Crystal; Space group; System; lab value; Theory; Remark; Result
Pt₅Ag; No. 189; -; -; hybrid DFT (HSE06); -; theoretical E_gap 0.00 eV
Nb3P4; Immm; -; -; DFT (PBEsol); -; cell volume per atom 15.0 Å^3/atom
Co₇Ga₃; No. 12; -; -; DFT (PBEsol); -; cell volume per atom 11.1 Å^3/atom
Zn₈S₅Se₂Te; No. 156; -0.75% biaxial strain in the (0001) plane; -; hybrid DFT (HSE06); -; "photon energy at which the absorption coefficient reaches 10 μm⁻¹ 3.957 eV; optical reflectivity at a wavelength of 589 nm 18.73 %; optical constant n at 589 nm 2.526; k at 589 nm 0.009; optical constant n at 193 nm 3.071; k at 193 nm 1.803"
YFeSi; Pnma; -; -; DFT (PBEsol); -; density of states N(E) averaged over approximately E_F ± 0.4 eV 1.002 states/eV per atom
NbSe2; P63/mmc; -3% uniaxial strain along [1-100]; "unstrained NbSe2 (2H, P63/mmc): density 6.3 g/cm³; unstrained NbSe2 (4H, P63/mmc): a = 3.44, c = 25.24 Å (phase reported at Nb excess x 0.05-0.17)"; r2SCAN+D3(BJ); -; "c-axis lattice parameter 25.07 Å; density ρ 6.518 g/cm³; average nearest-neighbor distance 2.576 Å; shortest Nb nearest-neighbour distance 2.573 Å; maximum distance from Nb to its first-shell neighbors 2.597 Å; average transverse strain 0.694 %"
Hf₂Rh₃; No. 139; -; -; DFT (PBEsol); -; cell volume per atom 16.2 Å^3/atom
Pt₂NiSi₃; No. 160; -1% biaxial strain in the (11-20) plane; -; DFT (r2SCAN); -; "density of states N(E) averaged over approximately E_F ± 0.2 eV 0.376 states/eV per atom; elastic strain energy 1.589 meV per atom; avg. in-plane stress (+ = tension) -1.712 GPa"
HfSnS₄; No. 115; -; -; PET-OMat-S (machine-learned potential); -; "G_H 25.70 GPa; isotropic Young's modulus in the Voigt–Reuss–Hill (VRH) scheme 63.41 GPa; elastic stiffness c11 82.50 GPa; elastic stiffness c12 12.52 GPa; elastic stiffness c13 26.73 GPa; elastic stiffness c33 61.00 GPa"
ZrFeRhIn; No. 216; -; -; DFT-LDA; -; "density of states N(E) averaged over approximately E_F ± 0.2 eV 0.264 states/eV per atom; mean Fermi speed 2.642 10⁵ m/s"
Zr₃Se₂Te₄; No. 164; -0.75% biaxial strain in the (0001) plane; -; r2SCAN+rVV10; -; cell volume per atom 28.7 Å^3/atom
CsGeI₂Br; No. 47; -; -; PET-MAD-S 1.6 (machine-learned potential); -; cell volume per atom 39.3 Å^3/atom
MgZn6Te7; R3m; +2.25% biaxial strain in the (11-20) plane, other dimensions held; -; DFT (r2SCAN); -; "harmonic mean of the directional hole effective masses 0.263 m_e; elastic strain energy 9.659 meV per atom; avg. in-plane stress (+ = tension) 2.409 GPa"
BiSF; No. 186; on the lattice of BiSeF; -; TASK; -; average electron effective mass 0.54 m_e
GdMnRuGe₂; No. 119; -; -; DFT (PBEsol); -; "density of states N(E) averaged over approximately E_F ± 0.2 eV 0.360 states/eV per atom; spin polarisation near the Fermi level -30.90 %; largest atomic spin magnetic moment 6.823 μ_B"
SrLaF₅; No. 15; -; -; BLYP; doubtful: it includes the strain energy of another functional's geometry; ΔE_f -4.22 eV per atom
ScPt₂Cu; No. 123; -; -; DFT (PBEsol); -; "density of states N(E) averaged over approximately E_F ± 0.2 eV 0.173 states/eV per atom; mean Fermi speed 5.149 10⁵ m/s"
Sc₃IrZn₂; No. 139; I4/mmm order with 67% unlike pairs; -; MS1; -; density of states N(E) averaged over approximately E_F ± 0.4 eV 0.530 states/eV per atom
Au8In; I4/mmm; -; -; DFT (r2SCAN); doubtful; density of states N(E) averaged over approximately E_F ± 0.2 eV 0.313 states/eV per atom
BaCoO₂; No. 67; +0.75% biaxial strain in the (010) plane; -; rigid-ion Morse (force field); -; "elastic strain energy 1.103 meV per atom; avg. in-plane stress (+ = tension) 1.529 GPa"
NbCu; No. 129; -; -; SevenNet-l3i5 (machine-learned potential); -; ΔE_f 0.06 eV per atom
Ba2AgSbO6; I4/m; -1.2% uniaxial strain along [001]; -; HLE17; doubtful; average electron effective mass 3.34 m_e
Sb₂STe₂; No. 10; +1% uniaxial strain along [010]; -; r2SCAN+D3(BJ); -; cell volume per atom 30.1 Å^3/atom
CdMg₅SSe₅; No. 156; -; -; hybrid DFT (HSE06); -; cell volume per atom 26.1 Å^3/atom
delta-SnAu; P63/mmc; -; volume 22.35 Å³/atom (diffraction); hybrid DFT (HSE06); -; cell volume per atom 23.0 Å^3/atom
FeCo₂Rh; No. 62; -; -; DFT (PBEsol); -; cell volume per atom 11.5 Å^3/atom
Ca2CN2H2; P-3m1; -; -; rev-vdW-DF2; -; Debye temperature (elastic) 388.9 K
Gd₂Ag₂In; No. 127; -; -; PET-OMat-S (machine-learned potential); -; lowest ω_opt(Γ) (< 0 if imaginary) 40.99 cm^-1
O1-nickel dioxide; -; +3% uniaxial strain along [0001], other dimensions held; -; optB86b-vdW; doubtful: it relaxed to a cell whose proportions differ from the given one's by over 8%; average electron effective mass 0.81 m_e
aluminium selenide; No. 33; -1.6% uniaxial strain along [100]; unstrained Al2Se3 (defect wurtzite, P63mc): band gap 3.1 eV (300 K); evGW0@r2SCAN; -; theoretical E_gap 2.08 eV
YbPt5; Cm; -; -; SevenNet-l3i5 (machine-learned potential); -; cell volume per atom 17.6 Å^3/atom
CrPt₄AuP; No. 123; -; -; BEEF-vdW; -; ΔE_f -0.24 eV per atom